Compound; Space group; Functional; Remark; Formation enthalpy [eV per atom]; experimental value
Heusler HfPd2Al; -; PBEsol; -; -0.84; -
LuSb2O4Cl; #123; r2SCAN+D3(BJ)-ATM; -; -2.24; -
BaLaIr2Ge6; #38; r2SCAN; -; -0.67; -
ZrTi2VN4; #160; SOGGA; doubtful: it includes the strain energy of another functional's geometry; -1.71; -
Hf2ZrMoC4; #47; BEEF-vdW; -; -0.70; -
CuVO3; Cmcm; LDA; doubtful: it includes the strain energy of another functional's geometry; -1.93; -
molybdenum trioxide; #113; r2SCAN; -; -2.06; MoO3 (orthorhombic MoO3 type, Pnma): formation enthalpy = -180.3 kcal/mol (298 K)
Sc4La; #87; r2SCAN; -; 0.09; -
Sr2Zn2Sb2O; #194; PBEsol; -; -1.15; -
TaRh2Zn; #123; PBEsol; -; -0.49; -
In3BiTe4; #139; PBEsol; -; -0.24; -
AgScMnCl6; #149; LDA; doubtful: it includes the strain energy of another functional's geometry; -1.57; -
Pb4SSe2Te; #115; GAM; -; -0.31; -
lanthanum trialuminide; #59; PET-OMAD-S (machine-learned potential); -; -0.34; LaAl3 (P63/mmc): formation enthalpy = -176 kJ/mol (powder, direct calorimetry)
Cs2TeS2; #36; PET-OMat-S (machine-learned potential); -; -0.85; -
Mo3In; #223; HSE06; -; 0.19; -
Cd2Zn3S4Se; #44; rev-vdW-DF2; -; -0.80; -
Cu2ZnSiSeSTe2; #8; HSE06; -; -0.43; -
Sr2Cu; #58; PBEsol; -; 0.05; -
Pt2CuAl; #65; RPA@r2SCAN; -; -0.69; -
PdNi2AgCu2; #65; PBEsol; -; 0.38; -
CaLaZn2As2; #164; WC; doubtful: it includes the strain energy of another functional's geometry; -0.77; -
WZr2TiN2; Amm2; HSE06; doubtful: it includes the strain energy of another functional's geometry; -1.04; -
Pb3MgSe4; #123; HSE06; -; -0.74; -
Ca4Mg4Sn3Ge; I4mm; SCAN+rVV10; doubtful: it includes the strain energy of another functional's geometry; -0.61; -
BaCF; #12; rev-vdW-DF2; doubtful: it includes the strain energy of another functional's geometry; -2.00; -
La3Fe2RuCo6; #12; SevenNet-0 (machine-learned potential); -; -0.07; -
PdNiP; #189; MACE-MPA-0 (machine-learned potential); -; -0.47; -
Ca4Ag3AuP4; #44; PBEsol; -; -0.82; -
YRu2Ga2C; #123; PET-OMat-S (machine-learned potential); -; -0.41; -
InAl2Sb3; #44; AM05; doubtful: it includes the strain energy of another functional's geometry; -0.09; -
HfIn3N4; Pm-3m; r2SCAN+SOC; -; -0.26; -